The neutral point defect V_Cr in rhombohedral copper chromium disulfide in R3m (under +3% of biaxial strain in the (0001) plane, 28-atom cell) was studied in B3LYP (remark: doubtful: the moment doesn't fit the electron count, so bands are partly filled on this k-mesh), where its computed width of the largest electronic gap close to E_F equals 1.011 eV, its computed E_LUMO − E_HOMO equals 0.000 eV, its total spin moment m_s of the cell equals 15.5 μB and its maximum atom-resolved spin moment equals 2.997 μB. When CuCrS2 (R3m) is measured, the band gap is 0.83 eV (nanostructure, UV-vis-NIR absorption).
Ti substituting for Ge in SiGeO4 in Cmmm (under -2.25% of biaxial strain in the (001) plane ({001} on the underlying tetragonal axes), 1 in 4) was studied in PBE0, where its computed width of the largest electronic gap close to E_F equals 4.628 eV and its computed E_LUMO − E_HOMO equals 4.628 eV.
alpha-silicon nitride in P31c was studied in MS2, where its computed width of the largest electronic gap close to E_F equals 5.082 eV and its computed E_LUMO − E_HOMO equals 5.082 eV. In the lab, Si3N4 (P31c) shows an optical gap of 5.6 eV (powder, diffuse reflectance edge).
Within B3LYP, LaCuOS in P4/nmm is found to have a computed width of the largest electronic gap close to E_F of 3.355 eV and a computed E_LUMO − E_HOMO of 3.355 eV. Measurements on it find a band gap of 3.1 eV.
Ga substituting for Si in Ge3Si3N8 in R3 (1 in 6) was studied in PBE+D3(BJ), where its computed width of the largest electronic gap close to E_F equals 2.547 eV and its computed E_LUMO − E_HOMO equals 0.000 eV.
The point defect Pb_Bi in rhombohedral bismuth telluride in R-3m (12.5% Pb) was studied in r2SCAN+D3(BJ), where its computed width of the largest electronic gap close to E_F equals 0.492 eV and its computed E_LUMO − E_HOMO equals 0.000 eV. In the lab, undoped Bi2Te3 (R-3m) shows a band gap of 0.15 eV (300 K).
Within r2SCAN0, the neutral point defect H_i in monoclinic Al5BP6 in Cm (36-atom cell) (remark: doubtful) is found to have a computed width of the largest electronic gap close to E_F of 2.306 eV.
The neutral point defect Ca_i in orthorhombic Sr3CaHF7 in Amm2 (24-atom cell) was studied in PW91, where its computed width of the largest electronic gap close to E_F equals 4.299 eV and its computed E_LUMO − E_HOMO equals 0.517 eV.
Within PBEsol0, tetragonal silicon carbide in I-4m2 (under +1% of biaxial strain in the (001) plane) is found to have a computed width of the largest electronic gap close to E_F of 2.724 eV and a computed E_LUMO − E_HOMO of 2.724 eV. In the lab, unstrained SiC (6H, P63mc) shows a band gap of 2.86 eV (298 K, indirect).
The point defect Cd_Au in P-gold(I) bromide (under +1.2% of biaxial strain in the (001) plane, 12.5% Cd) was studied in PBE+D3(BJ), where its computed width of the largest electronic gap close to E_F equals 0.498 eV and its computed E_LUMO − E_HOMO equals 0.000 eV.
Within PBE0, Co substituting for Li (site 1 of 3) in Li4H3O3Br in P21/m (12.5% Co) (remark: doubtful) is found to have a computed width of the largest electronic gap close to E_F of 2.728 eV.
The point defect P_O (site 2 of 2) in monoclinic Na2LiRh3O6 in C2/m (1 in 18) was studied in HSE06 hybrid DFT, where its computed width of the largest electronic gap close to E_F equals 1.496 eV, its computed E_LUMO − E_HOMO equals 1.039 eV, its total spin moment m_s of the cell equals 1 μB and its maximum atom-resolved spin moment equals 0.153 μB.
Within B3LYP, rhombohedral Na2TaNbO6 in R-3 is found to have a computed width of the largest electronic gap close to E_F of 4.062 eV and a computed E_LUMO − E_HOMO of 4.062 eV.
The point defect Bi_Sn in orthorhombic SnSi2 in F222 (under +1.6% of biaxial strain in the (110) plane, 25% Bi) was studied in MS2, where its computed width of the largest electronic gap close to E_F equals 0.400 eV and its computed E_LUMO − E_HOMO equals 0.000 eV.
Within PBEsol+D3(BJ), beta-MgCl2 in P-3m1 (under +1% of biaxial strain in the (0001) plane) is found to have a computed width of the largest electronic gap close to E_F of 5.231 eV and a computed E_LUMO − E_HOMO of 5.231 eV. As measured, unstrained MgCl2 (R-3m) has a band gap of 9.2 eV.
Within HSE06 hybrid DFT, trigonal MgZnO2 in P3m1 is found to have a computed width of the largest electronic gap close to E_F of 3.508 eV and a computed E_LUMO − E_HOMO of 3.508 eV. Measurements on Mg0.5Zn0.5O (alloy) find a band gap of 4.5 eV (film).